Computed values

Q: What does r2SCAN+U+rVV10 give for trigonal HfMoO₆Ta (P3̄1c, trigonal)?
A: The E_form is -3.04 eV/atom.

Q: What does r2SCAN+rVV10 give for a monoclinic S₇SeSi₂W₂(010) slab (Pc, monoclinic) (against: water)?
A: The E_vac − E_VBM (semilocal DFT) is 5.66 eV and the electron affinity (semilocal DFT) is 3.65 eV.

Task: estimate the r²SCAN result for a monoclinic Cu₃LiO₆Zr₂(110) slab (C2/m, monoclinic) (on: cation) (remark: with the H2O split).
Answer: H₂O adsorption energy at a metal or metalloid cation site -1.73 eV

Q: What does r²SCAN give for the (010) surface of GdTaO4 (C2/c)?
A: The electron affinity (semilocal DFT) is 3.15 eV and the E_vac − E_VBM (semilocal DFT) is 7.71 eV.

Task: estimate the r²SCAN result for a monoclinic O₁₂Rb₂Ta₂TeW(103̄) slab (C2/m, monoclinic) (remark: perhaps lowered by a distortion).
Answer: γ_surf 0.86 J/m²

Q: What does r2SCAN+rVV10 give for triclinic S₁₂Sn₅Tl₄ (P1̄, triclinic)?
A: The bulk modulus B is 32 GPa.

Q: What does r²SCAN give for an orthorhombic As₂K₃La(141) slab (Ibam, orthorhombic)?
A: The γ_surf is 0.35 J/m².

Task: estimate the the study of doping limits (r2SCAN, against HSE06's band edges) result for rhombohedral Cd₃O₆Te (R3̄, rhombohedral).
Answer: p-type doping limit above the VBM 0.89 eV and depth of the n-type pinning level below the bottom of the conduction band -1.29 eV

Q: What does HSE06 give for Sb3AsTe6 (P21/m)?
A: The theoretical smallest direct band-gap energy Eg,dir is 0.47 eV.

Task: estimate the r²SCAN result for hexagonal O₆ReW (P6/mmm, hexagonal).
Answer: density 6.59 g/cm^3, decomposition energy ΔEd (compound minus competing phases) 63 meV/atom, cohesive energy Ec 6.05 eV/atom and DOS(EF) 0.30 per eV per atom

Task: estimate the r²SCAN result for orthorhombic CHfN₂Zr₂ (Immm, orthorhombic).
Answer: density 9.07 g/cm^3, decomposition energy ΔEd (compound minus competing phases) 4 meV/atom, cohesive energy Ec 7.52 eV/atom and DOS(EF) 0.26 per eV per atom

Q: What does r²SCAN give for triclinic GdNb₂O₆ (P1̄, triclinic)?
A: The modulus of elasticity in shear is 56 GPa and the E is 145 GPa.

Q: What does r²SCAN give for a monoclinic O₅Sb₂Si(100) slab (P2₁/c, monoclinic)?
A: The γ_surf is 0.04 J/m².

Task: estimate the an estimate of Ce³⁺'s light (r2SCAN+U ΔSCF and a learned potential's force constants, scaled to measurement) result for monoclinic Ca₅N₆Si₂ (C2/m, monoclinic) (remark: in a strongly distorted host).
Answer: estimated photon energy of 5d → 4f emission from trivalent cerium 1.70 eV

Task: estimate the HSE06 result for cubic GeTe (Fm-3m).
Answer: theoretical smallest direct band-gap energy Eg,dir 0.54 eV

Q: What does r²SCAN give for the (150) surface of Mg15TeSe2S12 (Imm2)?
A: The γ_surf is 0.44 J/m².

Task: estimate the HSE06 result for monoclinic CaO₁₀Si₂Sr₅ (C2/c, monoclinic).
Answer: cell volume per atom 14.5 Å³ per atom

Task: estimate the G0W0 from r2SCAN, before the exciton result for orthorhombic BaCdSe₄Si (Ama2, orthorhombic).
Answer: theoretical QP gap Eg (G₀W₀, no e–h interaction) 3.66 eV

Q: What does r²SCAN give for cubic S₁₅Zn₁₆ (I4̄3m, cubic)?
A: The cell volume per atom is 19.4 Å³ per atom.

Q: What does HSE06 give for rhombohedral FeGaLa₂O₆ (R32, rhombohedral)?
A: The cell volume per atom is 11.9 Å³ per atom.

Q: What does r²SCAN give for a rhombohedral AlCaNaO₆Te(21̄1̄3) slab (R3, rhombohedral) (remark: may be polar)?
A: The γ_surf is 1.56 J/m².

Q: What does r²SCAN give for orthorhombic FeNi₃ (Cmmm, orthorhombic)?
A: The magnetization M is 1.28 μ_B/atom.
Measurements on FeNi3 (Pm-3m) find a saturation moment per atom of 1.183 μB (magnetic induction).

Task: estimate the r2SCAN+rVV10 result for SnTe2 (I4/mcm).
Answer: cell volume per atom 31.4 Å³ per atom

Q: What does r2SCAN+rVV10 give for ZrPt2Sn3 (Pn-3m)?
A: The modulus of elasticity in shear is 65 GPa and the E is 167 GPa.

Task: estimate the r2SCAN+rVV10 result for a monoclinic CoTe₃(100) slab (P2₁/c, monoclinic).
Answer: γ_surf 0.30 J/m²

Q: What does r²SCAN give for a tetragonal Al₂InTa(213) slab (I4/mmm, tetragonal)?
A: The E_vac − EF is 4.18 eV.

Q: What does the study of a defect (r2SCAN+rVV10, against HSE06's band edges) give for interstitial H in CuHgBe2GaTe5 (P21)?
A: The defect formation energy (DFE) with EF at the center of the band gap, under defect-favoring growth conditions is 1.29 eV.

Task: estimate the r²SCAN result for a tetragonal Pt₂TaW(116) slab (I4̄m2, tetragonal) (remark: perhaps lowered by a distortion).
Answer: γ_surf 2.34 J/m²

Q: What does r2SCAN+U give for Oᵢ in tetragonal FeO₁₀Si₄Sr (P4/ncc, tetragonal)?
A: The interstitial oxygen binding energy is 0.41 eV, the effective volume of one added oxygen atom is -16.4 Å3, the Δμ_tot of the cell upon incorporation of a single O atom is 0.00 μ_B and the magnitude of ΔV on incorporation of one O atom is 16.4 Å3.

Task: estimate the r²SCAN result for hexagonal Cu₃IrMg₂ (P6₃/mmc, hexagonal).
Answer: density 8.25 g/cm^3, cohesive energy Ec 3.88 eV/atom and DOS(EF) 0.36 per eV per atom

Task: estimate the r²SCAN result for rhombohedral Mo₆Se₈Sn (R3̄, rhombohedral).
Answer: cell volume per atom 21.3 Å³ per atom

Task: estimate the r2SCAN+U result for rhombohedral Ba₂Li₆Mg₂O₁₉Ti₆ (R3̄, rhombohedral).
Answer: magnetization M 0.00 μ_B/atom